{"compound": "In2ZnSnO4", "space_group": "P-3m1", "method": "PBEsol", "mass per unit volume [g/cm³]": 6.248, "mean nearest-neighbour distance [Å]": 2.064, "cell length a [Å]": 3.158, "length of lattice vector c [Å]": 14.71, "mean bond length between the In site and its 2 nearest neighbours [Å]": 2.595}
{"compound": "Co2RuSi6", "space_group": "Immm", "method": "PBEsol", "remark": "doubtful: it includes the strain energy of another functional's geometry", "E_f [eV per atom]": -0.48}
{"compound": "BiCs2I6Na", "space_group": "Fm-3m", "system": "-1.5% biaxial strain in the (111) plane", "method": "r2SCAN", "total energy per atom referenced to zero strain [meV per atom]": 1.571, "direction-averaged in-plane stress σip (positive for tension) [GPa]": -0.349}
{"compound": "BaCuNiSb2", "space_group": "I-4m2", "method": "PBEsol", "remark": "doubtful: it includes the strain energy of another functional's geometry", "E_f [eV per atom]": -0.48}
{"compound": "Fe2CoPt3Ni2", "space_group": "Pmmm", "method": "EAM (force field)", "remark": "without LO-TO splitting", "maximum zone-center phonon frequency (no LO-TO splitting) [cm^-1]": 265}
{"compound": "ordered Sn0.25Si0.25Ge0.5", "space_group": "P-4m2", "method": "PBEsol", "E_f [eV per atom]": 0.07}
{"compound": "TiTa3Mo4", "space_group": "Cmm2", "system": "+1% biaxial strain in the (010) plane, other dimensions held", "method": "r2SCAN", "mean nearest-neighbour distance [Å]": 2.735, "shortest Mo nearest-neighbour distance [Å]": 2.698, "maximum distance from Mo to its first-shell neighbors [Å]": 3.252}
{"compound": "GdRu2", "space_group": "Fd-3m", "system": "-2.4% biaxial strain in the (001) plane", "experiment": "unstrained GdRu2 (MgZn2 type, P63/mmc): saturation moment per atom 2.1 μB (0 K)", "method": "WC", "magnetic moment per atom [μB per atom]": 2.24}
{"compound": "InPS2Te2", "space_group": "C2", "system": "-2% biaxial strain in the (001) plane", "method": "LDA", "calculated minimum vertical band gap [eV]": 0.279}
{"compound": "ZrTa2", "space_group": "Fmmm", "method": "PBE", "S-wave velocity of the polycrystalline material [km/s]": 1.798, "Debye temperature ΘD from the average sound velocity [K]": 223.7}
{"compound": "Pt6Si6Zr", "space_group": "P6/mmm", "system": "at 10 GPa", "method": "PBEsol", "D(E) averaged from about 0.4 eV below to about 0.4 eV above EF [states/eV per atom]": 0.449}
{"compound": "N2OTi2", "space_group": "I4/mmm", "method": "MACE-MPA-0 (machine-learned potential)", "lowest zone-centre optic mode frequency (negative when imaginary) [cm^-1]": 198.2}
{"compound": "BiBr4Li", "space_group": "C2/m", "method": "MACE-MPA-0+D3(BJ) (machine-learned potential)", "compression modulus [GPa]": 13}
{"compound": "ScP (scandium phosphide)", "space_group": "Fm-3m", "experiment": "volume 18.74 Å³/atom (diffraction)", "method": "LDA", "volume per atom [A^3/atom]": 17.7}
{"compound": "NaMnO2", "space_group": "P-1", "system": "-1% biaxial strain in the (001) plane", "experiment": "unstrained NaMnO2 (β, Pmmn): density 4.2 g/cm³", "method": "PBEsol", "cell length a [Å]": 2.803, "length of lattice vector b [Å]": 3.145, "length of lattice vector c [Å]": 5.538, "mass per unit volume [g/cm³]": 4.333, "mean nearest-neighbour distance [Å]": 2.007, "shortest Na nearest-neighbour distance [Å]": 2.330}
{"compound": "MgS", "space_group": "F-43m", "experiment": "MgS (Fm-3m): refractive index 2.271 (at 589 nm, 298 K); MgS (rock-salt, Fm-3m): electronic permittivity 5.11", "method": "LDA", "average electronic part of the relative permittivity": 4.154, "mean long-wavelength refractive index": 2.038, "extraordinary minus ordinary refractive index": 0.000}
{"compound": "indite (iron thioindate)", "system": "no spin", "method": "r2SCAN", "remark": "doubtful: it includes the strain energy of another functional's geometry", "ΔE relative to the FM-initialized calculation [meV per Fe atom]": 1985}
{"compound": "Hf3AlC2", "space_group": "P63/mmc", "system": "on the lattice of Ta3AlC2", "method": "r2SCAN", "mean nearest-neighbour distance [Å]": 2.286, "average distance from the Hf site to its first coordination shell [Å]": 2.201}
{"compound": "MgInAlO4", "space_group": "R3m", "method": "PBEsol", "Debye temperature ΘD from the average sound velocity [K]": 552.8}
{"compound": "ordered NiGe0.5Si0.5", "space_group": "P4/mmm", "method": "LDA", "remark": "doubtful: it relaxed to a cell whose proportions differ from the given one's by over 8%", "E_f [eV per atom]": -0.28}
{"compound": "SrMnO3 (strontium manganite)", "space_group": "P6_3/mmc", "system": "spins alternating (0001) planes", "experiment": "SrMnO3 (cubic, Pm-3m): ordered moment 2.6 μB (for Mn, 77 K)", "method": "RPBE", "largest single-site spin moment (m_max) [μB]": 2.494}
{"compound": "CoCs2CuF6", "space_group": "Fm-3m", "method": "PBEsol", "remark": "doubtful", "mass per unit volume [g/cm³]": 5.688}
{"compound": "spinel cobalt rhodite", "system": "+2% biaxial strain in the (001) plane, other dimensions held", "method": "PBEsol", "remark": "doubtful: the gap is so narrow that the bands may be inverted", "hole eff. mass (directional harmonic avg.) [m_e]": 1.240}
{"compound": "Cd4S3Se", "space_group": "R3m", "system": "-1% biaxial strain in the (0001) plane", "method": "PBE", "cell length a [Å]": 4.198, "length of lattice vector c [Å]": 83.89, "mass per unit volume [g/cm³]": 4.862, "mean nearest-neighbour distance [Å]": 2.574, "shortest S nearest-neighbour distance [Å]": 2.559, "maximum distance from S to its first-shell neighbors [Å]": 2.571}